DFT results

[r²SCAN] Cu2SnTe3 (Cm, No. 8), Imm2 order: N(E) within ~0.4 eV of E_F = 0.169 states/eV per atom
[HSE06] Mg2Cd3S3Se2 (R3m): calculated bandgap energy = 2.0 eV
[HSE06+D3(BJ)] VHf2Pt2S10 (P-3m1, No. 164): calculated bandgap energy = 0.0 eV
[r²SCAN+rVV10] Hf4Ni4BiSb3 (Fmm2, No. 42): N(E) within ~0.4 eV of E_F = 0.542 states/eV per atom
[PBEsol] Ac2SeTeF2 (P-3m1, No. 164): Debye temperature derived from elastic moduli = 260.3 K
[r²SCAN+D3(BJ)] C22H18Cl2N2Pd (P-1, No. 2), at 2 GPa: unit-cell parameter a = 6.279 Å, lattice parameter b = 6.630 Å, cell length c = 10.38 Å, density ρ = 1.993 g/cm³, mean nearest-neighbour distance = 1.195 Å, minimum distance from Pd to its nearest neighbors = 2.011 Å [experiment: C22H18Cl2N2Pd (P-1): a = 6.586, b = 7.314, c = 10.724 Å (single crystal, 200 K, single-crystal X-ray diffraction, on the paper's own axes)]
[rMS-RPBEl] C2H12Ga2N2 (P21/c, No. 14), +2.25% shear strain between [001] and [010]: average electron effective mass = 1.08 m0
[HSE06] Ba2Zn7Sn (P-4m2, No. 115) (remark: doubtful: it includes the strain energy of another functional's geometry): formation energy from the elements = -0.2 eV per atom
[HSE06] monoclinic CaGe2O5, +2.4% biaxial strain in the (100) plane, other dimensions held: calculated smallest direct gap = 4.031 eV
[HSE06] Ga6NP5 (P3m1, No. 156), +1% biaxial strain in the (0001) plane, other dimensions held: calculated smallest direct gap = 0.416 eV
[PBEsol] SrSbAsO6 (P-31m, No. 162): Voigt–Reuss–Hill shear modulus = 52.35 GPa, VRH-averaged elastic modulus E = 135.0 GPa, highest Γ-point phonon frequency of the simulation cell = 715.9 cm^-1, median of the optical transition energies = 9.261 eV, relative energy vs. P312 ordering = 25.23 meV atom⁻¹, VRH Poisson's ratio = 0.290
[TM] Al2SnSe (I-42d, No. 122): formation energy from the elements = -0.1 eV per atom